Computed values

We ran LAK on Hf₆BSn₂ [No. 189] (using the Ti₆BSn₂ cell parameters) and found that its density of states within about 0.2 eV of the Fermi level is 0.360 states/eV per atom.

When HfWSe₅ [No. 107] is calculated with DFT (r2SCAN), the density of states within about 0.2 eV of the Fermi level is 0.556 states/eV per atom.

We ran DFT (PBEsol) on Ni2GaAl [Fm-3m] and found that its formation energy is -0.56 eV per atom.

We ran PET-MAD-S 1.6 (machine-learned potential) on Pb₂NbZrO₆ [No. 123] ((001) plane strained biaxially by -4.5%) and found that its energy relative to the unstrained cell is 75.31 meV/atom and its mean in-plane stress, positive in tension is -21.45 GPa.

We ran DFT (PBE) on Ti₃SiO₈ [No. 12] and found that its mean distance from the Ti site to its 6 nearest neighbours is 1.970 Å.

In experiments on LaTe (Fm-3m), the bulk modulus is 60.6 GPa. When rock-salt LaTe [No. 225] is calculated with DFT (PBE), the bulk modulus is 55 GPa.

When NiRu [Pm-3m] (at 1.5 GPa) is calculated with DFT (PBE), the density of states within about 0.2 eV of the Fermi level is 1.189 states/eV per atom and the mean Fermi velocity is 4.132 10⁵ m/s.

We ran PET-OMat-S (machine-learned potential) on Nb₃Ti₂Ge₃ [No. 193] and found that its shear modulus (Hill average) is 37.22 GPa, its Young's modulus (Hill average) is 103.5 GPa, its elastic constant C11 is 236.9 GPa, its elastic constant C12 is 197.2 GPa, its elastic constant C13 is 59.15 GPa and its elastic constant C33 is 321.1 GPa.